Task: estimate the HSE06 hybrid DFT result for a C_O center in lithium scandium oxide [I4_1/amd, no. 141].
Answer: transition level above valence band (0/-1) 3.22 eV, transition level below conduction band (0/-1) 2.54 eV, transition level above valence band (-1/-2) 3.79 eV and transition level below conduction band (-1/-2) 1.96 eV

Task: estimate the r2SCAN meta-GGA result for the (311) surface of C15 TaV2 [Fd-3m] (ending in Ta over 3 V).
Answer: work function 4.01 eV

Task: estimate the r²SCAN with HSE06 band edges result for Al on Si's site in Zn2SnSiN4 [Pmn21] (in equilibrium with the phases into which the crystal would decompose) (remark: further charges may be stable).
Answer: formation energy with Fermi level at valence band top (charge -1) 2.07 eV

Task: estimate the r2SCAN meta-GGA result for IrF3 [R-3c].
Answer: volume 12.1 Å³ per atom
In the lab, it shows a volume of 12.13 Å³/atom (diffraction).

Task: estimate the HSE06 on a learned potential's paths result for S vacancy diffusion in B1 magnesium monosulfide (ion charge: -2, path: the easiest).
Answer: migration barrier 1.72 eV

Task: estimate the HSE06 hybrid DFT result for the (100) surface of RbSb2 [C2/m] (ending in Rb over Sb, from the bulk band edges).
Answer: ionization potential 2.81 eV

Task: estimate the r²SCAN with HSE06 band edges result for a P_S center in hexagonal digallium trisulfide (site 6a at 0.0 0.35 0.87).
Answer: unpaired electrons (charge +1) 0.00, unpaired electrons (charge 0) 1 and unpaired electrons (charge -1) 0.00

Task: estimate the r²SCAN with HSE06 band edges result for a N_O center in La2MgNiO6 [R-3, no. 148].
Answer: emission width at 300 K (hole capture at charge -1) 0.45 eV

Task: estimate the r²SCAN with HSE06 band edges result for a Zn_In center in ZnInAlO4 [Cmcm, no. 63] (remark: further charges may be stable).
Answer: zero phonon line (electron capture at charge 0) 2.18 eV, relaxation energy (electron capture at charge 0) 1.15 eV, mean phonon energy (electron capture at charge 0) 56 meV, lower bound on the Huang Rhys factor (electron capture at charge 0) 20.6, classical barrier to nonradiative capture (electron capture at charge 0) 0.23 eV and emission peak if radiative (electron capture at charge 0) 1.03 eV

Task: estimate the r2SCAN meta-GGA result for the (10-10) surface of zinc monosulfide [P3m1, no. 156] (top layer Zn3S3, then Zn3S3, from the bulk band edges).
Answer: ionization potential 6.53 eV
Experimentally, ZnS (phase not stated) has an ionisation energy of 7.5 eV (photothreshold).

Task: estimate the r2SCAN meta-GGA result for the (103) surface of YMnRuSi2 [I-4m2, no. 119] (top layer half a plane of Mn, then Si and, on the other side, top layer half a plane of Mn, then Ru).
Answer: mean surface energy 1.87 J/m² and mean tensile surface stress averaged over directions 1.1 N/m

Task: estimate the r²SCAN with HSE06 band edges result for a Mg_La center in lanthanum oxytelluride [I4/mmm, no. 139] (in the growth that favours it most).
Answer: formation energy with Fermi level in mid gap 0.59 eV